DFT results

Q: What does HISS give for InGa3N3As (space group Cm)?
A: The volume is 14.6 Å³/atom.

Task: estimate the optPBE-vdW result for NaSc2BiO6 (space group R3) (at p = 4 GPa).
Answer: volume 12.8 Å³/atom

Q: What does GGA-PBEsol give for KHO (space group P21) (remark: doubtful: it relaxed to a cell whose proportions differ from the given one's by over 8%)?
A: The volume is 13.2 Å³/atom.
As measured, KHO (P21/c) has a volume of 14.04 Å³/atom (diffraction).

Q: What does LDA give for RbBrF (space group I4/mmm)?
A: The volume is 24.1 Å³/atom.

Q: What does PET-OMat-S (machine-learned potential) give for defect chalcopyrite CdIn2Te4 (space group I-4)?
A: The volume is 37.4 Å³/atom.
When CdIn2Te4 (I-4) is measured, the volume is 34.10 Å³/atom (diffraction).

Task: estimate the r²SCAN result for ZrNbW (space group Imma).
Answer: volume 19.3 Å³/atom

Task: estimate the SevenNet-l3i5 (machine-learned potential) result for K5AuO2S (space group P4/mmm).
Answer: volume 28.5 Å³/atom

Q: What does rev-vdW-DF2 give for RbYS2 (space group P63/mmc)?
A: The volume is 26.9 Å³/atom.
In experiments on RbYS2 (R-3m), the volume is 26.95 Å³/atom (302 K, diffraction).

Task: estimate the MACE-MPA-0+D3(BJ) (machine-learned potential) result for In3Ga2P3As2 (space group Imm2) (-1% biaxial strain in the (001) plane).
Answer: volume 24.5 Å³/atom

Task: estimate the MACE-MPA-0 (machine-learned potential) result for VMoF6 (space group R-3) (uniaxial strain ∥ [11-20]: +2.25%).
Answer: volume 14.5 Å³/atom

Task: estimate the HSE result for hcp Au (space group P63/mmc) (+0.5% uniaxial strain along [11-20]).
Answer: volume 17.6 Å³/atom
In experiments on unstrained Au (P63/mmc), the volume is 17.77 Å³/atom (diffraction).

Q: What does HSE give for Cs2Sn2Br5I (space group Amm2)?
A: The volume is 41.9 Å³/atom.

Task: estimate the r²SCAN result for ordered In0.25Ga0.75P (space group Pm).
Answer: volume 21.6 Å³/atom

Task: estimate the LDA result for ZrTiMo2S8 (space group Cm).
Answer: volume 17.6 Å³/atom

Q: What does r2SCAN+SOC give for Be2Zn2TeS3 (space group Pm)?
A: The volume is 18.9 Å³/atom.

Task: estimate the r2SCAN+D3(BJ)-ATM result for Cs2CaS2 (space group Ibam).
Answer: volume 37.4 Å³/atom